When GaB5P6 (space group P3m1, No. 156) (biaxially strained by -3% in the (10-10) plane) is calculated with r²SCAN, the mean density of states in a window of roughly ±0.4 eV centred on EF is 0.066 states/eV per atom, the E_strained − E_unstrained is 29.72 meV atom⁻¹ and the average in-plane stress (σxx + σyy)/2 (tensile > 0) is -13.07 GPa.
We ran r²SCAN on WSiSe (space group P4/nmm, No. 129) (remark: doubtful: it includes the strain energy of another functional's geometry) and found that its E_f is -0.12 eV atom⁻¹.
When Sn3Ge2Si7 (space group Cm, No. 8) is calculated with GGA-PBEsol, the cell volume per atom is 23.6 Å³ per atom.
We ran PBEsol+D3(BJ) on CeCs2Br6 (space group P-3m1, No. 164) and found that its E_f is -2.03 eV atom⁻¹.
We ran vdW-DF-cx on Ag2SrS2 (space group I41/amd, No. 141) and found that its electron effective mass is 0.41 m₀.
In the lab, unstrained Mn3Ge (D0_22, I4/mmm) shows a saturation moment per atom of 0.23 μB (298 K, composition Mn3.4Ge). When Mn3Ge (space group Pm-3n) (on the lattice of Mo3Ge) is calculated with HSE, the net spin moment is 2.92 μB per atom.
When Sn4Au5AgSb4 (space group P-1, No. 2) (at 4 gigapascals) is calculated with r²SCAN, the maximum first-shell bond length around antimony is 3.063 Å and the relative volume change is -4.954 %.
We ran r²SCAN on PtCu6 (space group Fmmm) (on the lattice of CoCu6) and found that its theoretical band gap is 0.00 eV.
We ran r²SCAN on LaSO (space group Cmce, No. 64) (biaxially strained by -3.6% in the (010) plane) and found that its electron effective mass is 0.67 m₀.
When ZnInPTe (space group R3m) (on the lattice of ZnInPSe) is calculated with GGA-PBEsol, the incompressibility is 90 GPa.
When CuY (Pm-3m) is measured, the bulk modulus is 70.5 GPa (single crystal, from single-crystal elastic constants). When CuY (space group Cmcm, No. 63) is calculated with HSE, the incompressibility is 65 GPa.
We ran HSE on Pt2SnHfS8 (space group P2/m, No. 10) and found that its theoretical smallest direct gap is 1.409 eV.